compound & symmetry & case & theory & remark & result & measured \\
\hline
Sn₄Pd & #68 & - & DFT-PBEsol & - & bulk modulus 68 GPa & bulk modulus = 89 GPa (powder) \\
VLiCs₂O₄ & #36 & (010)-oriented surface & DFT-r2SCAN & - & VBM depth below vacuum 4.20 eV & - \\
CoFeSi & #62 & - & DFT-r2SCAN & - & highest magnetic moment on any atom 2.66 Bohr magnetons; saturation magnetization 1.03 T; abs(P(E_F)) 9 %; energy of the lowest non-ferromagnetic order relative to the ferromagnetic state 78 meV per magnetic atom & - \\
V₅Si₃B & #193 & - & DFT-r2SCAN & - & formation energy per atom -0.68 eV/atom & - \\
ordered Sc₀.₂₅Al₀.₇₅N & #8 & (010)-oriented surface & DFT-r2SCAN & - & γ_surf 1.89 J/m^2 & - \\
FeLiP & #129 & without spin polarization & DFT-r2SCAN & - & shear modulus G 55.9 GPa; Young's modulus 137 GPa & - \\
Ni₄CaAs₃ & #62 & (201)-oriented surface, without spin polarization & DFT-r2SCAN & - & work function Φ 3.92 eV & - \\
AuMg₄Ba & #51 & - & DFT-HSE06 & - & calculated band-gap energy 0.00 eV & - \\
AlFeSi₂ & #63 & - & DFT-r2SCAN & - & net spin moment 0.00 μ_B/atom & - \\
Sr2CdAs2 & Cmc21 & - & r2SCAN+rVV10 & - & net spin moment 0.00 μ_B/atom & - \\
CoNi₂Cs₂Se₄ & #2 & - & DFT-HSE06 & - & net spin moment 0.11 μ_B/atom & - \\
Ni₃Ca₂Li₃N₃ & #189 & - & DFT-r2SCAN & the magnetic order is undecided & highest magnetic moment on any atom 0.43 Bohr magnetons; saturation magnetization 0.11 T; abs(P(E_F)) 4 %; energy of the lowest non-ferromagnetic order relative to the ferromagnetic state 2 meV per magnetic atom & - \\